{"formula": "NaTiO2F", "sg": "Pnma", "xc": "r2SCAN", "volume per atom [A^3/atom]": 11}
{"formula": "SmFeN2", "sg": "Cmcm", "xc": "r2SCAN", "volume per atom [A^3/atom]": 13}
{"formula": "AlLuSrO4", "sg": "I4mm, tetragonal", "xc": "r2SCAN", "volume per atom [A^3/atom]": 12}
{"formula": "RhRbSb", "sg": "P4/nmm, tetragonal", "xc": "PBE", "volume per atom [A^3/atom]": 35}
{"formula": "Cr4FeBe7", "sg": "P-3m1", "xc": "r2SCAN", "volume per atom [A^3/atom]": 10}
{"formula": "YTlI4", "sg": "P-62m, hexagonal", "xc": "r2SCAN", "volume per atom [A^3/atom]": 43}
{"formula": "TaLi3O4", "sg": "I-42m, tetragonal", "xc": "r2SCAN", "volume per atom [A^3/atom]": 11, "experiment": "TaLi3O4 (C2/c): volume 9.43 Å³/atom (293 K, diffraction)"}
{"formula": "MgO4H2", "sg": "P-1, triclinic", "xc": "r2SCAN", "volume per atom [A^3/atom]": 8}